Simulation summary

Ag2ScIrO4 in P-31m by hybrid DFT (HSE06) -> magnetic moment per atom 0.00 Bohr magnetons per atom
Al$_{6}$Sb$_{4}$Te$_{3}$ in Imm2, no. 44 by r2SCAN+rVV10 -> incompressibility 43 GPa
CsBa2Bi4O12 in P4/mmm by r2SCAN+rVV10 -> formation energy from the elements -1.59 eV per atom
YNi$_{2}$Cu$_{2}$Zn in Cmmm, no. 65 by phonons alone in r2SCAN, at 300 K -> electronic mean free path ℓ at room temperature calculated with r²SCAN 10.1 nm
(010)-oriented TiV$_{11}$Ga$_{3}$Si surface in Cm, no. 8 by DFT (PBEsol) -> γ$_{surf}$ 2.53 J/m2
Pd$_{8}$AuGe$_{2}$ in C2/m, no. 12 by anisotropic Eliashberg theory in r2SCAN -> r2SCAN superconducting critical temperature from the anisotropic Eliashberg equations 0.0 K
Fe$_{3}$Te in P4/nmm, no. 129 by DFT (r2SCAN) -> cell volume per atom 18.5 Å^3/atom
RbKB$_{24}$N$_{24}$(N$_{3}$)$_{2}$ in P1, no. 1 by r2SCAN+rVV10 -> magnetic moment per atom 0.00 Bohr magnetons per atom
Pd$_{2}$Ga in Pnma, no. 62 by DFT (r2SCAN) -> ratio of the second-largest to the largest principal plasma energy 0.89, planar-surface α$_{s}$ 37 %, visible light transmission (VLT) at 10 nm film thickness 27 %, Q$_{LSP}$ (−ε′/ε″) at 300 nm 0.01, 300 nm reflectivity 36 %, reflectance difference between polarizations at 300 nm 5 points
SrBr$_{2}$ in Pbca, no. 61 by DFT (r2SCAN) -> cell volume per atom 34.0 Å^3/atom; vs experiment: SrBr2 (P4/n): volume = 32.22 Å³/atom (diffraction)
Ca$_{2}$LaN$_{2}$ in P-3m1, no. 164 by vdW-DF-cx -> cell volume per atom 21.6 Å^3/atom
CaIr5 in P6/mmm by DFT (r2SCAN) -> theoretical density 16.04 g/cm³, signed distance to the hull of all other phases (positive above) 217 meV per atom, cohesive energy 6.34 eV per atom, N(E$_{F}$) 1.33 per eV per atom
CdZn$_{2}$MoN$_{4}$ in Pmn2$_{1}$, no. 31 by DFT (r2SCAN) -> modulus of rigidity 55 GPa, tensile modulus 147 GPa
TaNbC$_{2}$ in R-3m, no. 166 by r2SCAN, intrinsic part, bands filled at 300 K -> SHC for spin along the spin-current direction (r2SCAN) 28 ħ/e S/cm, spin Hall conductivity σ$_{SH}$ from the r2SCAN meta-GGA -119 ħ/e S/cm
monoclinic manganese tungsten oxide (MnWO₄) in No. 13 by r2SCAN+U -> maximum local magnetic moment 4.18 μ_B, μ_0M_s 0.00 T, E(lowest non-FM order) − E(FM) -6 meV per magnetic atom; vs experiment: ordered moment = 4.5 μB (wolframite, monoclinic P2/c, for Mn, 9 K, neutron diffraction)
Be$_{2}$Ge$_{3}$O$_{8}$ in C2/m, no. 12 by DFT (r2SCAN) -> modulus of rigidity 136 GPa, tensile modulus 338 GPa
Rb$_{3}$KBa$_{4}$Ti$_{4}$Nb$_{4}$O$_{24}$ in Cm, no. 8 by DFT (r2SCAN) -> cell volume per atom 13.3 Å^3/atom
BiSiTe$_{3}$ in R-3, no. 148 by hybrid DFT (HSE06) -> calculated smallest direct gap 1.24 eV; vs experiment: band gap = 0.25 eV (infrared absorption edge)
SrCaCo$_{2}$N$_{2}$ in Pmmm, no. 47 by DFT (r2SCAN) -> incompressibility 97 GPa
Lu$_{3}$GaSe$_{2}$ in I4/mmm, no. 139 by DFT (r2SCAN) -> minimum over directions of the r2SCAN phonon-limited resistivity ρ at room temperature 27.59 μΩ-cm, ρ$_{max}$/ρ$_{min}$ over crystal directions in r2SCAN 1.93, ρ$_{ph}$(77 K) from Ziman's formula with r2SCAN 6.21 μΩ-cm, temperature coefficient of the phonon-limited resistivity at room temperature in r2SCAN 0.351 % per K, electron transport lifetime τ$_{tr}$ at room temperature (Drude model, r2SCAN) 12.8 fs, Drude plasma frequency calculated with r2SCAN 3.41 eV
Sr$_{3}$Ga$_{2}$As$_{4}$ in C2/c, no. 15 by r2SCANh (remark: without LO-TO splitting) -> highest-frequency Γ mode without LO–TO splitting 242 cm^-1
BiCuSe$_{2}$ in Fd-3m, no. 227 by r2SCAN+rVV10 -> modulus of rigidity 19 GPa, tensile modulus 52.4 GPa
HfW2N4 in Pbcm by DFT (r2SCAN) -> cell volume per atom 11.2 Å^3/atom
(010)-oriented AlN surface in Pmn2$_{1}$, no. 31 by DFT (r2SCAN) -> γ$_{surf}$ 2.13 J/m2
Zr3NbNi2 in Fd-3m, spin-orbit: if heavy by DFT (r2SCAN) -> Allen-Dynes logarithmic average frequency ω$_{ln}$ (r2SCAN, any SOC correction included) 12.5 meV, clean-limit London penetration depth (r2SCAN, with any spin-orbit correction) 139 nm, superconducting coherence length in the clean limit 8 nm, relative spread of the superconducting gap over the Fermi surface (r2SCAN, with any SOC correction) 25 %, electron–phonon coupling constant times mean square phonon energy (r2SCAN, including any spin–orbit correction) 258 meV²
Be5ZnAs2Se3 in C2221 by r2SCAN+rVV10 -> modulus of rigidity 53 GPa, tensile modulus 130 GPa
Pd$_{5}$GaBr$_{2}$ in I4/mmm, no. 139 by DFT (r2SCAN) -> magnetic moment per atom 0.00 Bohr magnetons per atom
(NOF$_{2}$)(BF$_{4}$) in P1, no. 1 by r2SCAN+rVV10 -> formation energy from the elements -1.67 eV per atom
CaAl$_{2}$O$_{4}$ in Fd-3m, no. 227 by DFT (r2SCAN) -> magnetic moment per atom 0.00 Bohr magnetons per atom
NbF$_{3}$ in Pm-3m, no. 221 by DFT (r2SCAN) -> magnetic moment per atom 0.50 Bohr magnetons per atom
LiCu$_{2}$Si in Fm-3m, no. 225 by DFT (PBEsol) -> incompressibility 120 GPa
antiperovskite Ba$_{3}$SnO in Pm-3m, no. 221 by Boltzmann transport at a constant relaxation time (r2SCAN's bands fitted to HSE06's, with spin-orbit coupling) -> n-type PF_max (300 K, τ = 10 fs) 7.0 μW/(cm K²), peak thermoelectric power factor (PF) for electrons along the most favorable axis at room temperature with a constant relaxation time of 10 fs 7.0 μW/(cm K²), p-type PF_max (300 K, τ = 10 fs) 5.8 μW/(cm K²), (S²σ)_max for hole doping along the highest-PF axis (CRTA, τ = 10 fs, T = 300 K) 5.8 μW/(cm K²), Seebeck coefficient S at room temperature and zero doping -1 μV K⁻¹, electron conductivity effective mass m*$_{c}$ (n = 10²⁰ cm⁻³, T = 300 K) 0.28 m₀